Formula & Symmetry & Case & Functional & Remark & Ionization potential [eV] & expt. \\
\hline
GeTe & - & two-dimensional structure & r2SCAN+D3(BJ)-ATM & doubtful & 5.55 & - \\
RbSrSb & P4/nmm & (100) surface plane, 8.4 Å thick film & DFT-r2SCAN & - & 3.32 & - \\
Na2CdSnS4 & I-4 & (100) surface, 12.9 Å film & DFT-PBEsol & - & 5.96 & - \\
GaAlCl4 & P21/c & (001) surface, 14.1 Å film & DFT-PBEsol & - & 7.08 & - \\
InAlAsSb & R3m & (11$\bar{2}$0) surface plane, 6.5 Å thick film & DFT (LDA) & - & 5.10 & - \\
Y$_2$NiAs$_2$ & P6$_3$/mmc & (11$\bar{2}$0) surface plane, 8.1 Å thick film & DFT-HSE06 & - & 3.96 & - \\
NiBi2F8 & - & neutral F vacancy (next to 2 Ni) in a sheet, 33-atom cell & DFT-PBEsol & - & 5.07 & - \\
Bi2SSe2 & - & neutral Se vacancy (3-fold site) in a sheet, 35-atom cell & GAM & doubtful & 5.70 & - \\
MgVI$_4$ & - & neutral missing I atom (next to 2 Mg and 1 V) in a sheet, 36-atom supercell & HSEsol & - & 4.31 & - \\
TiSnPtS$_6$ & R3 & two-dimensional structure, 3L & r2SCAN+D3(BJ) & doubtful: the cells may differ in a second way, such as a distortion that only some of them made, so their differences needn't come from the stated change & 6.74 & - \\
alpha-cristobalite SiO2 & P41212 & (001) surface, 7.0 Å film & DFT-PBEsol & - & 8.07 & SiO2 (amorphous): ionisation energy = 9.4 eV \\
Hf$_3$PtS$_8$ & - & neutral antisite Pt on the Hf sublattice (site 1 of 2) in a sheet, 36-atom supercell & DFT-HSE06 & - & 6.87 & - \\
InGaF$_6$ & R$\bar{3}$ & (11$\bar{2}$0) surface plane, 10.3 Å thick film & DFT-r2SCAN & - & 10.14 & - \\
Hf3S3Se2Te & R3 & sheet, 2 layers & r2SCAN+D3(BJ) & - & 5.69 & - \\
NaMgCuF$_6$ & P312 & (11$\bar{2}$0) surface plane, 10.3 Å thick film & DFT-r2SCAN & doubtful: the run may have ended in a false, metastable or unconverged electronic or spin state & 8.68 & - \\
Sc$_2$Zr$_2$O$_7$ & C2/m & (010) surface plane, 4.4 Å thick film & HSE12 & - & 7.29 & - \\
GeS & P6$_3$mc & two-dimensional structure, 2L & DFT (LDA) & doubtful & 5.91 & GeS (orthorhombic (GeS-type, Pnma)): ionisation energy = 5.7 eV (photoemission) \\
Cd3SSeTe & P63mc & (10-10) surface, 7.5 Å film & DFT-PBEsol & - & 5.26 & - \\
Rb$_2$PdH$_2$ & I4/mmm & (110) surface plane, 9.0 Å thick film & DFT-PBEsol & - & 3.23 & - \\
Ag2SiSeTe2 & Cmc21 & (010) surface, 3.7 Å film & DFT-r2SCAN & - & 5.40 & - \\
ScBi$_2$SbTe$_6$ & Pm & two-dimensional structure, 1L nanosheet & MGGAC & doubtful & 5.73 & - \\
alpha-RuP$_4$ & P2$_1$/c & (010) surface plane, 11.6 Å thick film & DFT-HSE06 & - & 5.59 & - \\
TeSe2 & C2 & sheet, 2 layers & SCAN+rVV10 & - & 5.35 & - \\
half-Heusler TiIrAs & F-43m & (110) surface, 4.2 Å film & r2SCAN+SOC & - & 4.02 & - \\